RbBaMoSCl4 in C2/m; r2SCAN+U+rVV10; maximum local magnetic moment: 2.01 μ_B; volume magnetization μ0M: 0.00 T; magnetic energy difference ΔE = E_other − EFM (lowest-energy other order): -113.6 meV per magnetic atom
MgNiP in Pnma; DFT (r2SCAN); formation energy per atom: -0.65 eV/atom
argutite (germanium dioxide); hybrid DFT (HSE06); formation energy per atom: -1.70 eV/atom; vs experiment: formation enthalpy -580.2 kJ/mol (crII, 298.15 K)
NaCl-type yttrium monotelluride(100); DFT-PBE; γ_surf: 0.25 J m⁻²
Zn2Mn3O5 in Cm; PET-OMat, quasi-harmonic to first order, on a structure that the potential relaxed and DFT didn't; average linear thermal expansion coefficient at 300 K (machine-learning potential): 4.5 10⁻⁶/K; average linear CTE (300–1000 K, MLIP): 6.0 10⁻⁶/K; thermodynamic Grüneisen parameter at 300 K computed with a machine-learned interatomic potential: 0.57; thermal pressure coefficient at 300 K from a machine-learning potential: 1.46 MPa/K; αa(300 K) from a machine-learned interatomic potential: 7.3 10⁻⁶/K; b-axis CTE at 300 K (ML potential): 7.3 10⁻⁶/K; vs experiment: Mn0.6Zn0.4O (alloy, Fm-3m): linear thermal expansion coefficient 10.5 10⁻⁶/K (298 K, synchrotron powder XRD)
YIrGa in Pnma; DFT (r2SCAN); formation energy per atom: -0.94 eV/atom
CsYCoSe3 in Cmcm; r2SCAN+rVV10; formation energy per atom: -1.47 eV/atom
Na2ReCl6 in Fm-3m; r2SCAN+rVV10; magnetic moment: 0.00 μB per atom